Within HSE12s, the C(N) defect (site 2 of 3) in tetragonal Ti₈N₄O (P-4m2, #115) (substitution level 1/8) is found to have a density of states within about 0.4 eV of the Fermi level of 0.433 states/eV per atom.
Within SevenNet-0 (machine-learned potential), the (110) surface plane of tetragonal Fe₂V₃ (P4/mmm, #123) (d_slab = 8.1 Å) is found to have a surface energy of 2.06 J/m2.
cubic FeLaBa₂O₆ (Fm-3m, #225) was studied in WC (remark: not the ground state), where its net moment equals 0.30 μB/atom.
orthorhombic Ca₂Sr₂SiGe (Imma, #74) was studied in optPBE-vdW, where its hole mass (harmonic mean over directions) equals 0.340 m_e, its shear modulus (Hill average) equals 19.56 GPa, its Young's modulus (Hill average) equals 48.97 GPa, its highest zone-centre vibration of the computed cell equals 245.9 cm⁻¹, its energy of mixing from SrCaGe and SrCaSi in the P4/nmm structure equals 0.176 meV/atom and its Poisson's ratio (Hill average) equals 0.251.
Within PBEsol, NiSnSb (Pmn21) is found to have a bulk modulus of 92 GPa.
Within PBEsol, the (311) surface plane of fluorite-type Al₂Pt (d_slab = 7.1 Å) is found to have a work function of 4.53 eV.
Within HSE12s, the (001) surface plane of tetragonal CrW (P4/nmm, #129) (d_slab = 12.0 Å) is found to have a density of states within about 0.2 eV of the Fermi level of 0.654 states/eV per atom.
The Ti(Ta) defect in cubic RuTaK₂O₆ (Fm-3m, #225) (substitution level 1/4) was studied in LDA (remark: not the ground state; doubtful), where its density of states within about 0.4 eV of the Fermi level equals 0.445 states/eV per atom, its spin polarisation near the Fermi level equals 10.47 %, its net spin moment of the cell equals 4.162 μB and its largest spin moment on one atom equals 0.726 μB.
The (0001) surface plane of hexagonal Eu (P6₃/mmc, #194) (d_slab = 12.2 Å) was studied in HSE06, where its density of states within about 0.2 eV of the Fermi level equals 1.356 states/eV per atom, its spin polarisation near the Fermi level equals 35.48 % and its largest spin moment on one atom equals 7.625 μB.
The neutral V(Cl) defect (site 6 of 8) in orthorhombic W₆PCl₁₇ (Imm2, #44) (24-atom host supercell) was studied in rVV10, where its net spin moment of the cell equals 1 μB and its largest spin moment on one atom equals 0.548 μB.
Within r²SCAN+D3(BJ), a nanosheet of rhombohedral GaInSTe (R3m, #160) (1L) (remark: doubtful) is found to have an electron affinity of 4.25 eV.
Within PBE0, In substituting for B (next to 1 F and 3 O) in BiB2O4F (P32) (1 in 6) is found to have a calculated widest gap near the Fermi level of 5.364 eV and a calculated gap between filled and empty levels of 5.364 eV. In the lab, undoped BiB2O4F (P32) shows a band gap of 4.43 eV (powder, 295 K, UV-Vis diffuse reflectance).
Within r²SCAN+D3(BJ)-ATM, monoclinic GaIn₅Se₃S₃ (Cm, #8) is found to have a mean electron mass of 0.16 m_e.
The Mn(Co) defect in rhombohedral CoFe₃Nb₂ (R-3m, #166) (substitution level 1/4) was studied in r2SCAN, where its density of states within about 0.4 eV of the Fermi level equals 1.015 states/eV per atom, its spin polarisation near the Fermi level equals 22.33 %, its net spin moment of the cell equals 35.74 μB and its largest spin moment on one atom equals 2.643 μB.
Within optB88-vdW, the neutral V(Te) defect in monoclinic ordered PtSe₁.₅Te₀.₅ (P2/m, #10) (24-site supercell, all Δμ = 0 relative to the elemental phases) is found to have a defect formation energy of 1.82 eV.
monoclinic NiPd₃Si₂Ge₂ (Pm, #6) was studied in optB88-vdW (remark: doubtful: it includes the strain energy of another functional's geometry), where its energy of mixing from Pd3NiGe4 and Pd3NiSi4 in the Pm structure equals 13.83 meV/atom.
Within HSE06, the (010) surface plane of monoclinic NbRhO₄ (P2/c, #13) (d_slab = 11.4 Å) is found to have a mean distance to the nearest neighbour of 1.908 Å, a distance between the film's outermost nuclei of 10.19 Å and a shortest distance between two atoms of 1.840 Å.
Within r2SCAN, the Ga(As) defect (5-fold site) in tetragonal CoRhLaAs₂ (P4/nmm, #129) (Ga doping level: 25%) is found to have a density of states within about 0.4 eV of the Fermi level of 0.495 states/eV per atom.
Within DSH, melilite-type MnSr₂Ge₂OS₆ (remark: not the ground state) is found to have a calculated widest gap near the Fermi level of 4.200 eV, a calculated gap between filled and empty levels of 4.200 eV and a largest spin moment on one atom of 4.573 μB. In the lab, it shows a band gap of 3.2 eV (tetragonal).
Within r2SCAN, monoclinic AgAu₃Pt₅Pd₂ (Cm, #8) is found to have a mean distance from Au to its 12 nearest neighbours of 2.835 Å and a mean distance from Pt to its 12 nearest neighbours of 2.828 Å.
Within AM05, the (100) surface plane of monoclinic ordered TlBr₀.₈I₀.₂ (C2/m, #12) (d_slab = 13.5 Å) is found to have a surface energy of 0.16 J/m2.
The Se(S) defect in monoclinic HgAg₂GeSTe₃ (Cm, #8) (substitution level 1/4) was studied in PET-OMat-S (machine-learned potential), where its substitution energy equals 0.00 eV.
Within LDA, cubic ZnRhScMg (F-43m, #216) is found to have a density of states within about 0.2 eV of the Fermi level of 0.609 states/eV per atom and a mean Fermi velocity of 5.723 10⁵ m/s.
Within HSE06, Ba5Ga2Bi5 (C2/m) (remark: doubtful: it includes the strain energy of another functional's geometry) is found to have an energy of formation of -0.83 eV/atom.
orthorhombic Ga₃Zn₃Zr₂ (Pmmm, #47) was studied in HISS, where its density of states within about 0.4 eV of the Fermi level equals 0.208 states/eV per atom.
Within r2SCAN, the Br(Se) defect (next to 1 Ag and 3 Pt) in monoclinic AgPt₂Se₄ (P2/m, #10) (substitution level 1/16) is found to have a lattice constant a of 6.577 Å, a lattice constant b of 7.514 Å, a lattice constant c of 7.194 Å, a mean distance from the doped site to its 4 nearest neighbours of 2.671 Å and a change in volume per atom of 1.004 %.
Within LDA, a nanosheet of trigonal ordered In₀.₅Ga₀.₅Te (P-3m1, #164) (2L) is found to have an electron affinity of 4.44 eV.
Within SevenNet-0 (machine-learned potential), the neutral Vac(Te) defect (next to 1 Cr, 1 Sn and 2 V) in rhombohedral SnCrV₃Te₈ (R3m, #160) (26-site supercell, all Δμ = 0 relative to the elemental phases) is found to have a defect formation energy of 1.35 eV.
CrMnSe4 (P2/m) was studied in rVV10 (remark: without LO-TO splitting), where its top optical phonon equals 257 cm-1.
Al substituting for Ta in wolframite-type ScTaO4 (P2/c) (1 in 4) was studied in r²SCAN+D3(BJ), where its substitution energy equals 5.58 eV.
Within PBEsol, tetragonal Al₄Y₅La (P4/mmm, #123) (remark: without LO-TO splitting) is found to have a top optical phonon of 238 cm-1.
Within PBEsol, the neutral V(Y) defect (site 3 of 3) in monoclinic Y₂Se₃ (C2/m, #12) (Y-rich case, periodic cell with 30 atoms) is found to have a defect formation energy of 7.35 eV.